Relaxed structures from a DFT study of Pd on Zr's site in ZrO2 (P42/nmc)

They can include metastable forms and reference structures, such as a clean host or a free molecule. Learned potentials proposed many of the starting structures, and made any amorphous part.

A periodic cell (O40PdZr19, charge -4), relaxed in r2SCAN with forces of up to 0.13 eV/Å left:
60
Lattice="3.6008 7.2017 -5.2272 3.6008 7.2017 5.2272 7.2017 -3.6008 -5.2272" pbc="T T T"
O 9.86 2.129 -8.37
O 8.291 4.421 -7.605
Zr 6.413 4.495 -6.514
Zr 9.927 4.627 -6.328
O 6.616 2.635 -5.745
O 9.637 2.676 -5.675
O 13.652 9.917 -5.523
O 6.363 6.292 -5.408
O 9.829 6.49 -5.401
O 11.629 8.225 -5.102
O 8.115 0.78 -5.002
O 8.038 8.139 -5.029
O 4.801 4.377 -4.88
O 8.13 4.581 -4.915
O 4.816 8.12 -4.726
Zr 8.085 2.677 -4.019
Zr 11.633 6.44 -4.036
Zr 8.144 9.921 -4.031
Zr 4.556 6.224 -3.918
Zr 8.048 6.431 -3.874
Zr 11.712 9.945 -3.926
Zr 8.171 -0.888 -3.837
Zr 4.355 2.666 -3.842
O 6.264 2.488 -3.103
O 9.906 10.259 -3.051
O 6.451 10.366 -3.066
O 9.879 2.683 -2.97
O 6.343 -0.819 -2.811
O 2.514 2.583 -2.835
O 6.324 6.123 -2.83
O 9.861 6.123 -2.814
O 11.508 8.059 -2.463
O 8.285 8.185 -2.549
O 4.45 0.95 -2.355
O 8.108 1.013 -2.406
O 4.491 4.304 -2.264
O 7.985 4.291 -2.315
O 4.126 7.55 -2.347
O 8.173 11.964 -2.181
Zr 6.304 1.017 -1.428
Zr 9.777 4.417 -1.412
Zr 2.579 4.509 -1.369
Pd 5.435 8.784 -1.423
Zr 6.295 11.718 -1.381
Zr 9.808 7.96 -1.256
Zr 2.695 0.899 -1.208
Zr 6.224 4.743 -1.186
O 6.194 2.783 -0.393
O 2.799 2.739 -0.322
O 9.96 6.152 -0.222
O 6.351 10.101 -0.091
O 6.328 6.368 -0.007
O 8.118 4.503 0.223
O 4.472 4.639 0.295
O 8.362 8.111 0.324
O 4.064 8.084 0.661
Zr 8.145 6.33 1.294
Zr 4.66 6.323 1.488
O 6.482 6.264 2.499
O 4.508 7.809 3.154
